First-principles data

1. PdRh in P-3m1: PBEsol+DMFT largest lasting magnetic moment of any d shell in the paramagnetic regime 0.244 μB, largest instantaneous d-shell magnetic moment 1.342 μB, quasiparticle mass renormalization 1.270
2. Zr4NiCu in Cmmm: EAM (force field) modulus of rigidity (Hill average) 40.62 GPa, VRH-averaged elastic modulus E 108.6 GPa, Voigt-Reuss-Hill Poisson ratio ν_VRH 0.337, polycrystalline longitudinal elastic wave velocity v_l 4.729 km/s, shear sound speed (polycrystalline) 2.344 km/s, Debye temperature Θ_D from the average sound velocity 297.6 K
3. ordered In0.6Al0.4Sb0.4As0.6 in R3m, uniaxial strain ε = +2% along [1-100]: N12 (remark: without LO-TO splitting) highest-frequency Γ mode without LO–TO splitting 354 1/cm
4. GaScO3 in R-3c: r2SCAN lowest Γ-point phonon frequency excluding acoustic modes (imaginary reported as negative) -240.1 1/cm, average high-frequency dielectric constant 4.525, static refractive index n(0) averaged over directions 2.127, optical birefringence (extraordinary minus ordinary) -0.135
5. InNaCs2Br4 in P2/m: r2SCAN (remark: without LO-TO splitting) highest-frequency Γ mode without LO–TO splitting 118 1/cm
6. Zn3PbSe2Te2 in Cm: PBEsol hole conductivity effective mass (directional harmonic mean) 0.572 m₀, frequency of the highest optical mode at Γ in the computed cell 213.4 1/cm
7. CrAuS2 in R-3m, under biaxial strain of +1% in the (10-10) plane: HSE06 magnetic moment 0.00 Bohr magnetons per atom
8. SrPdZn4 in P-6m2: r2SCAN (remark: without LO-TO splitting) highest-frequency Γ mode without LO–TO splitting 203 1/cm
9. 2H-ScCuO2 in P63/mmc: optB88-vdW E_form -2.69 eV/atom
10. NaSbS2 in R3m: PET-OMAD-S (machine-learned potential) volume 22.8 Å3/atom [lab value: NaSbS2 (P-1): volume 23.95 Å³/atom (diffraction)]
11. AlMoB MAB phase in Cmcm: vdW-DF2 near-Fermi-level density of states (DOS, window half-width ≈ 0.2 eV) 0.234 states/eV per atom
12. PdCuSi2 in P4/mmm: RPA@r²SCAN E_form 0.06 eV/atom
13. RbH2SI in Pmma: r2SCAN volume 33.3 Å3/atom
14. H4NF in P-43m: AK13 theoretical lowest direct band-gap energy E_dir 8.699 eV
15. H2SO4 in C2/c, at 3 GPa: PET-OMAD-S+D3(BJ) (machine-learned potential) (remark: without LO-TO splitting) highest-frequency Γ mode without LO–TO splitting 2634 1/cm
16. PtAl2 in I4/mcm, lattice parameters set to Al2Cu values: HSE06 theoretical E_g 0.00 eV [lab value: unstrained PtAl2 (Fm-3m): band gap 0 eV (a metal, no gap)]